First-principles data

formula, space group, system, functional, remark, result, observed
orthorhombic ordered Hf₀.₂₅Ti₀.₇₅Si₂, #44, -, PBE, -, average volume per atom 15 Å3/atom, -
monoclinic TaSbO₅, #10, -, PBEsol, -, K0 189 GPa, -
HfSnSSe3, P3m1, +1% biaxial strain in the (0001) plane, PBE+D3(BJ), -, calculated Eg 0.3 eV, -
Sn3SiC4, P-43m, +0.8% biaxial strain in the (001) plane, LDA, without LO-TO splitting, highest optical phonon frequency at Γ 697 cm⁻¹, -
zinc blende HgSe, #216, -, r2SCAN+D4, -, average volume per atom 29 Å3/atom, volume 28.15 Å³/atom (diffraction)
LiPd2FeO4, C2/m, +3% biaxial strain in the (010) plane, PBE, -, average volume per atom 11 Å3/atom, -
rhombohedral RuCo₃Si₄, #146, +1.5% shear strain between [0001] and [1-100], PET-OMat-S (machine-learned potential), -, total energy per atom referenced to zero strain 0.831 meV atom⁻¹; shear stress component 1.567 GPa, -
trigonal SrBiSbO₆, #149, -, PBEsol, -, average volume per atom 15 Å3/atom, -
cubic TiNiSi, #216, -, revPBE, without LO-TO splitting, highest optical phonon frequency at Γ 325 cm⁻¹, -
rhombohedral Co₄ZnGe₃, #146, -, PBEsol, -, ΔEf -0.2 eV per atom, -
orthorhombic Ti₂NbTaSi₄, #47, -, PET-OMat-S (machine-learned potential), -, average volume per atom 15 Å3/atom, -
Al2PAs, R3m, -, GW (G0W0@PBE), -, calculated lowest direct bandgap 2.966 eV, -
monoclinic W₃NbSi₈, #10, -, PET-OMAD-S (machine-learned potential), -, ΔEf -0.5 eV per atom, -
orthorhombic BaZrTi₂O₇, #74, -, LDA, -, average volume per atom 12 Å3/atom, -
monoclinic In₃AlB₂N₆, #8, at 2.5 GPa, PBEsol, -, hole effective mass (harmonic mean over directions) 0.413 m₀, -
farringtonite-type Co₃P₂O₈, -, -, PBE+U, -, average volume per atom 13 Å3/atom, volume 12.29 Å³/atom (diffraction)